Calculated properties

| formula | space group | theory | result | experiment |
|---|---|---|---|---|
| PrIr3B2 | P6/mmm, #191 | r²SCAN+rVV10 | elongation of the Wulff polyhedron 1; flatness of the Wulff construction 1.32; area fraction of the dominant facet family in the Wulff shape 31 %; mean surface energy of the equilibrium morphology 2.19 J m-2; energy of formation of a 5 nm nanocrystal -0.445 eV atom⁻¹; sphericity of the Wulff shape 0.94 | - |
| Sc4V23GaGe24 | C2 | DFT-r2SCAN | enthalpy of formation -0.44 eV atom⁻¹ | - |
| CaNi$_{3}$Ga$_{2}$ | P6/mmm | r²SCAN+rVV10 | enthalpy of formation -0.46 eV atom⁻¹ | - |
| Fe8HfSe15 | P1 | DFT-HSE06 | computed E$_{g}$^dir 0.64 eV | - |
| Sc$_{4}$ZrNi$_{2}$Bi(001) surface | I4/mcm | the study of adsorption in HSE06+D4 (starting from r²SCAN's structures) | ΔE$_{ads}$ of H (HSE06-D4) -1.09 eV; HSE06-D4 adsorption energy of CO -4.02 eV; HSE06-D4 adsorption energy of H relative to that of CO 2.92 eV | - |
| chalcopyrite cadmium tin phosphide | I-42d | r²SCAN+rVV10 | bulk modulus 68 GPa | - |
| rhombohedral bismuth(III) selenide | - | rev-vdW-DF2 | enthalpy of formation -0.38 eV atom⁻¹ | formation enthalpy = -33.5 kcal/mol, or -0.291 eV/atom (298 K, high-temperature calorimetry) |
| orthopyroxene magnesium metagermanate | - | DFT-HSE06 | computed VBM–CBM gap 4.99 eV | optical gap = 5.68 eV (polycrystal, 295 K, diffuse reflectance) |